Measurements on HgSe (F-43m) find a volume of 28.15 Å³/atom (diffraction).
Q: What does WC give for tiemannite (HgSe)?
A: The volume is 29.8 A^3/atom.

Q: What does HSEsol give for tetragonal ScCr2Ge2 (I4/mmm)?
A: The volume is 16.8 A^3/atom.

Task: estimate the GGA-PBEsol result for CoRu5Sn6 (C2/m) (-1.2% biaxial strain in the (001) plane).
Answer: volume 18.7 A^3/atom

Task: estimate the mBEEF result for orthorhombic IrSiP (Pmn2_1) (+0.75% (010) biaxial strain).
Answer: volume 14.9 A^3/atom

As measured, C4Cl4S3 (P-1) has a volume of 21.18 Å³/atom (180 K, diffraction).
Task: estimate the r²SCAN+D3(BJ) result for triclinic C4Cl4S3 (P-1).
Answer: volume 20.7 A^3/atom

Q: What does PET-OMat-S (machine-learned potential) give for monoclinic In4NP2As (Pm)?
A: The volume is 24.2 A^3/atom.

Task: estimate the GFN1-xTB (tight binding) result for hexagonal W3ReS8 (P-6m2) (remark: doubtful: it relaxed to a cell whose proportions differ from the given one's by over 8%).
Answer: volume 17.2 A^3/atom

Q: What does HSE give for NiCdF6 (R-3)?
A: The volume is 13.0 A^3/atom.

Q: What does r²SCAN give for monoclinic Cs2SiS3 (C2/m)?
A: The volume is 33.7 A^3/atom.

Q: What does r²SCAN give for tetragonal MoBO4 (I-4)?
A: The volume is 14.1 A^3/atom.

Task: estimate the r²SCAN result for tetragonal V2GaS4 (I4_1/amd).
Answer: volume 18.3 A^3/atom

Task: estimate the r²SCAN+D3(BJ) result for orthorhombic Ca2MgO3 (Immm).
Answer: volume 12.2 A^3/atom